MACE-MPA-0 (machine-learned potential) predicts that YZr2Ni2 (I4/mmm) (remark: doubtful: it relaxed to a cell whose proportions differ from the given one's by over 8%) has a min. optical phonon freq. at Γ (imag. as negative) of 63.54 cm^-1.
r2SCAN+D3(BJ) predicts that Hg<sub>2</sub>Br<sub>3</sub>I (Cm, #8) (at a pressure of 0.5 GPa) has a min. optical phonon freq. at Γ (imag. as negative) of 15.38 cm^-1.
vdW-DF-cx gives the Nb-Ni compound NbNi<sub>2</sub> (Immm, #71) (biaxial ε<sub>∥</sub> = +2.4%, (001) plane) an electronic DOS in a window of about ±0.2 eV centered on the Fermi energy of 0.736 states/eV per atom, an average Fermi velocity of 3.841 10⁵ m/s, an elastic strain energy of 16.91 meV atom⁻¹ and a mean in-plane normal stress in the tension-positive convention of 8.513 GPa.
r2SCAN+SOC gives the calcium manganese phosphide CaMn<sub>2</sub>P<sub>2</sub> (P-3m1, #164) (+0.75% uniaxial strain parallel to [0001]) an electronic DOS in a window of about ±0.2 eV centered on the Fermi energy of 0.679 states/eV per atom, a largest atomic spin magnetic moment of 3.037 μB and a maximum absolute site-resolved orbital moment m<sub>orb</sub> of 0.005 μB. When CaMn2P2 (P-3m1) is measured, the ordered moment is 4.2 μB (for Mn, give or take 0.5, at a low temperature, by neutron diffraction, on a single crystal).
LDA predicts that the magnesium gallium tin nitride MgGa<sub>2</sub>SnN<sub>4</sub> (Pmm2, #25) has a CBM effective mass of 0.13 m_e.
r2SCAN predicts that Ag<sub>2</sub>CdGeSeTe<sub>3</sub> (Cm, #8) (remark: without LO-TO splitting) has a maximum zone-center phonon frequency (no LO-TO splitting) of 239 cm^-1.
r2SCAN+D4 predicts that orthorhombic magnesium silicon nitride (biaxial ε<sub>∥</sub> = +2.25%, (100) plane) has a min. optical phonon freq. at Γ (imag. as negative) of 218.2 cm^-1, a mean clamped-ion dielectric constant of 4.121 and a n<sub>avg</sub> (long-wavelength limit, mean over directions) of 2.030.
PET-OMAD-S (machine-learned potential) gives the Ca-Pd-Cu compound Ca<sub>2</sub>Pd<sub>2</sub>Cu (Immm, #71) a formation energy from the elements of -0.54 eV per atom.
MACE-MPA-0 (machine-learned potential) predicts that Rb<sub>2</sub>NaLiZn<sub>2</sub>O<sub>4</sub> (Cm, #8) has a G<sub>Hill</sub> of 21.44 GPa, a Young's modulus (Voigt–Reuss–Hill average) of 54.39 GPa, a maximum zone-centre phonon frequency ω<sub>max</sub> of the modelled cell of 579.9 cm^-1, a Poisson's ratio (Hill) of 0.269, a polycrystalline P-wave velocity of 4.071 km/s and a transverse elastic wave velocity in the polycrystal of 2.290 km/s.
PBEsol gives potassium rubidium zinc selenide (KRb3Zn2Se4) (#8) a mean clamped-ion dielectric constant of 4.386 and a n<sub>avg</sub> (long-wavelength limit, mean over directions) of 2.094.
LAK gives CaSnO<sub>2</sub>S (P4mm, #99) a V/N of 17.5 Å^3/atom.
optB86b-vdW gives MoPt2-type VPt<sub>2</sub> (remark: doubtful: it includes the strain energy of another functional's geometry) a formation energy from the elements of -0.56 eV per atom. Experiment gives it a formation enthalpy of -111.6 kJ/mol (direct synthesis calorimetry at 1473 K).
r2SCAN gives Bi2Ti4O11 (C2/m) (+1% biaxial strain in the (001) plane) an elastic strain energy of 2.120 meV atom⁻¹ and a mean in-plane normal stress in the tension-positive convention of 2.762 GPa.
HISS+SOC predicts that Al<sub>2</sub>AsSb (Pmn2<sub>1</sub>, #31) (same cell size and shape as Ga<sub>2</sub>AsSb) has a calculated smallest valence-to-conduction band gap at the same k-point of 1.602 eV.
PBEsol gives BaPdCdGa (R3m) a formation energy from the elements of -0.47 eV per atom.
r2SCAN predicts that the Pd-Cu-Sn compound Pd<sub>2</sub>CuSn<sub>4</sub> (R-3m, #166) has a min. optical phonon freq. at Γ (imag. as negative) of 50.47 cm^-1.
HSEsol predicts that Zr<sub>4</sub>CN (Cmmm, #65) (under biaxial strain of +2% in the (010) plane, other dimensions fixed) has a min. optical phonon freq. at Γ (imag. as negative) of 79.92 cm^-1.
PBEsol gives K2InGaH4 (Amm2) (remark: without LO-TO splitting) a maximum zone-center phonon frequency (no LO-TO splitting) of 1580 cm^-1.
PBEsol gives Ti<sub>3</sub>C<sub>2</sub>Ta (P6<sub>3</sub>/mmc, #194) a calculated bandgap energy of 0.00 eV.
PBEsol predicts that the W-Co compound W<sub>2</sub>Co (I4/mcm, #140) has an electronic DOS in a window of about ±0.2 eV centered on the Fermi energy of 0.849 states/eV per atom.
PBEsol gives the cadmium zinc telluride CdZn<sub>2</sub>Te<sub>3</sub> (Cm, #8) a unit-cell parameter a of 7.607 Å, a b-axis length of 13.15 Å, a c-axis lattice parameter of 4.372 Å, a theoretical density of 5.807 g cm⁻³, an average nearest-neighbour interatomic distance of 2.654 Å and an average distance d<sub>avg</sub> from Zn to the 4 nearest atoms of 2.634 Å.
HSE06 gives SrNbNO2 (Ima2) a V/N of 13.0 Å^3/atom.
r2SCAN+rVV10 predicts that TaNbTiSnS<sub>8</sub> (P-1, #2) (remark: doubtful: it includes the strain energy of another functional's geometry) has an energy relative to the composition-weighted average of Nb<sub>2</sub>TiSnS<sub>8</sub> and Ta<sub>2</sub>TiSnS<sub>8</sub> in their P-1 forms of -1.871 meV atom⁻¹.
HSE06 predicts that the Ni-Al-Sn compound NiAlSn (F-43m, #216) has a bulk modulus B of 118 GPa.
HSE06 gives Ga<sub>2</sub>At<sub>3</sub> (I4<sub>1</sub>/amd, #141) (biaxial ε<sub>∥</sub> = -1.5%, (110) plane) (remark: doubtful) an electronic DOS in a window of about ±0.2 eV centered on the Fermi energy of 0.110 states/eV per atom.
MACE-MPA-0 (machine-learned potential) predicts that the mercury zinc selenide Hg<sub>3</sub>ZnSe<sub>4</sub> (R3m, #160) (remark: without LO-TO splitting) has a maximum zone-center phonon frequency (no LO-TO splitting) of 196 cm^-1.
rev-vdW-DF2 predicts that CsAuZnTeSe (C2/m, #12) has a formation energy from the elements of -0.63 eV per atom.
PBEsol predicts that Mg<sub>5</sub>HgS<sub>2</sub>Se<sub>2</sub>Te<sub>2</sub> (P1, #1) has a V/N of 27.4 Å^3/atom.
rMS-RPBEl predicts that the Y-Co-Ga compound YCo<sub>4</sub>Ga (F-43m, #216) (-3% uniaxial strain parallel to [001]) has a V/N of 13.8 Å^3/atom.
MS-B86bl gives germanium phosphide (P-6m2, #187) an electronic DOS in a window of about ±0.2 eV centered on the Fermi energy of 0.404 states/eV per atom and an average Fermi velocity of 11.10 10⁵ m/s.
r2SCAN predicts that zinc cyanamide (C2/m, #12) has a calculated bandgap energy of 2.50 eV. Measurements on ZnCN2 (I-42d) find a band gap of 4.32 eV (indirect gap).
vdW-DF gives the Rh-Pt compound Rh<sub>2</sub>Pt (Immm, #71) a V/N of 15.3 Å^3/atom.